Simulation summary

At the MACE-MPA-0 (machine-learned potential) level, monoclinic B3 Ga1 In1 N5 (Cm, #8) shows a bulk modulus B0 of 240 GPa.
At the DFT (PBEsol) level, tetragonal La1 Ni2 Ti1 Zn1 (I-4m2, #119) shows a bulk modulus B0 of 107 GPa.
According to PET-OMat-S (machine-learned potential), orthorhombic Ga2 In5 P7 (Imm2, #44) has a bulk modulus B0 of 62 GPa.
According to DFT (PBEsol), trigonal Au1 In1 Pd2 Sn1 (P3m1, #156) has a bulk modulus B0 of 127 GPa.
According to PET-OMat-S (machine-learned potential), cubic Mo2 Ta1 Ti1 (F-43m, #216) has a bulk modulus B0 of 193 GPa.
At the MACE-MPA-0 (machine-learned potential) level, monoclinic Ge2 Pd1 Pt7 (Cm, #8) shows a bulk modulus B0 of 205 GPa.
According to r2SCAN meta-GGA, tetragonal calcium chromate (I41/amd, #141) has a bulk modulus B0 of 80 GPa. Experimentally, CaCrO4 (I41/amd) has a bulk modulus of 103.7 GPa (powder, energy-dispersive X-ray diffraction in a diamond anvil cell).
According to r2SCAN meta-GGA, rhombohedral Sc2 Se1 Sn1 (R-3m, #166) (remark: doubtful: it relaxed to a cell whose proportions differ from the given one's by over 8%) has a bulk modulus B0 of 70 GPa.
At the HSE06 hybrid DFT level, tetragonal Ag4 Nb1 (I4/m, #87) shows a bulk modulus B0 of 119 GPa.
At the SevenNet-0 (machine-learned potential) level, rhombohedral Cd1 Mg6 S7 (R3m, #160) shows a bulk modulus B0 of 54 GPa.
At the DFT (PBEsol) level, cubic Al1 Mn1 Pt1 Ru1 (F-43m, #216) shows a bulk modulus B0 of 222 GPa.
At the HSE06 hybrid DFT level, orthorhombic Hf1 Rh2 Zn1 (Pmmm, #47) shows a bulk modulus B0 of 187 GPa.
According to HSE06 hybrid DFT, cubic Cu1 Hf1 In1 Pd1 (F-43m, #216) has a bulk modulus B0 of 141 GPa.
According to SevenNet-0 (machine-learned potential), Cu4Si2S4TeSe (Cm) has a bulk modulus B0 of 65 GPa.
According to rev-vdW-DF2, monoclinic Au1 Cu1 Rb2 Se2 (C2/m, #12) has a bulk modulus B0 of 17 GPa.
According to rVV10, monoclinic F1 In1 Se1 (C2/m, #12) has a bulk modulus B0 of 29 GPa.
According to DFT (PBEsol), tetragonal Fe1 Ru1 Sc2 (P4/mmm, #123) has a bulk modulus B0 of 106 GPa.
At the EAM (force field) level, PdAu7 (Fm-3m) shows a bulk modulus B0 of 171 GPa.
According to PET-OMat-S (machine-learned potential), tetragonal Hg1 Rb2 Se4 Si1 (I-42m, #121) has a bulk modulus B0 of 18 GPa.
According to DFT (PBEsol), tetragonal Au2 In1 Ni1 (P4/mmm, #123) has a bulk modulus B0 of 155 GPa.
According to SevenNet-l3i5 (machine-learned potential), K2NaInBr4 (P2/m) has a bulk modulus B0 of 16 GPa.
According to DFT (PBEsol), monoclinic As1 Ga2 In1 P2 (Cm, #8) has a bulk modulus B0 of 73 GPa.
At the DFT (PBEsol) level, SrGaB2S2O4 (P-1) shows a bulk modulus B0 of 84 GPa.
According to PET-OMAD-S (machine-learned potential), CsCaSbBr6 (P312) has a bulk modulus B0 of 12 GPa.